Simulation summary

| Crystal | Symmetry | System | observed | Theory | Remark | Result |
|---|---|---|---|---|---|---|
| K2NaTlI4 | #10 | neutral vacant potassium site (site 2 of 2), 32-atom supercell | - | PBEsol | - | theoretical largest gap near E_F 3.189 eV; theoretical HOMO-LUMO gap 0.000 eV |
| NaCuZr2F11 | P-1 | - | - | PBEsol | - | theoretical largest gap near E_F 3.504 eV; theoretical HOMO-LUMO gap 0.746 eV |
| chalcopyrite CuAlS2 | I-42d | Fe substituting for Al, 1 in 8 | undoped CuAlS2 (I-42d): band gap 3.49 eV (300 K, optical) | r²SCAN | - | theoretical largest gap near E_F 1.103 eV; theoretical HOMO-LUMO gap 0.480 eV |
| γ-Mg2SiO4 | - | silicon-site cobalt, 1 out of 8 | undoped Mg2SiO4 (forsterite, Pnma): band gap 8.7 eV (300 K, normal-incidence specular reflectance) | CAM-B3LYP | doubtful | theoretical largest gap near E_F 6.217 eV |